Simulation summary

crystal & symmetry & system & functional & result & experiment \\
\hline
orthorhombic Te$_{5}$Zr & Cmcm, no. 63 & ε_[100] = +3%, uniaxial & PBE+D3(BJ) & lattice constant a 4.092 angstrom; b 14.27 angstrom; c 13.45 angstrom; volumetric mass density 6.167 g/cm³; average nearest-neighbor distance ⟨d$_{NN}$⟩ 2.902 angstrom; min. Te–1NN distance 2.786 angstrom & Te5Zr (orthorhombic Cmcm): a = 3.98, b = 14.5, c = 13.72 Å (earlier experimental structure determination, on the paper's own axes); unstrained Te5Zr (Cmcm): density = 6.079 g/cm³ (298 K, pycnometry) \\
hexagonal O$_{2}$Si & P6$_{4}$22, no. 181 & ε_[1$\bar{1}$00] = +1.5%, uniaxial & PBEsol & lattice constant a 5.141 angstrom; c 5.522 angstrom; volumetric mass density 2.388 g/cm³; average nearest-neighbor distance ⟨d$_{NN}$⟩ 1.618 angstrom; min. Si–1NN distance 1.617 angstrom; maximum first-shell bond length around silicon 1.620 angstrom & unstrained O2Si (high quartz (hexagonal, called α in source), P6222): density = 2.533 g/cm³ (high-temperature form); unstrained O2Si (high quartz, P6222): a = 4.999, c = 5.457 Å \\
Ba5V3Cr2O15 & Cm & - & PBE+U & lattice constant a 9.977 angstrom; b 5.757 angstrom; c 11.79 angstrom; conventional-cell β 90.60 degrees & - \\
In5AlN6 & P-4m2 & - & r2SCAN & lattice constant a 3.453 angstrom; c 14.74 angstrom; volumetric mass density 6.473 g/cm³; average nearest-neighbor distance ⟨d$_{NN}$⟩ 2.104 angstrom; min. N–1NN distance 1.950 angstrom; maximum first-shell bond length around nitrogen 2.163 angstrom & - \\